orthorhombic Sb2Se3 (space group Pnma), -3% biaxial strain in the (010) plane | SevenNet-0+D3(BJ) (machine-learned potential) | atomic volume 25.2 Å³/atom [observed: unstrained Sb2Se3 (Pnma): volume 26.92 Å³/atom (diffraction)]
La2ScIn3Te6 (space group Cm) | PET-OMat-S (machine-learned potential) | atomic volume 36.1 Å³/atom
rhombohedral Au₂CuIn₂Sn (space group #160) | DFT (r2SCAN) | atomic volume 21.9 Å³/atom
monoclinic Cs₄H₄TeSSe₂ (space group #8) | DFT-PBEsol | atomic volume 33.0 Å³/atom
HfMoSi (space group Ima2) | revTPSS | atomic volume 16.1 Å³/atom
cubic ordered MgS₀.₂₅Se₀.₇₅ (space group #221), -1.5% uniaxial strain along [001] | PET-OMat-S (machine-learned potential) | atomic volume 20.0 Å³/atom
monoclinic MgSbSe₂I (space group #12), -0.8% uniaxial strain along [100] | DFT-PBEsol | atomic volume 26.8 Å³/atom
rhombohedral Cs₃K₂AgSb₂ (space group #166) | rVV10 | atomic volume 41.8 Å³/atom
hexagonal ScNi₃B₂ (space group #191) | DFT (r2SCAN) | atomic volume 10.3 Å³/atom
rhombohedral aluminium monoxycarbide (Al₂CO) (space group #166) | DFT (r2SCAN) | atomic volume 9.9 Å³/atom
purple plague (gold dialuminide) (space group #225), +1.2% biaxial strain in the (001) plane | DFT (r2SCAN) | atomic volume 18.3 Å³/atom [observed: unstrained AuAl2 (Fm-3m): volume 18.00 Å³/atom (diffraction)]
tetragonal BaCa₄Cd (space group #123), +3% biaxial strain in the (001) plane | DFT (LDA) | atomic volume 37.0 Å³/atom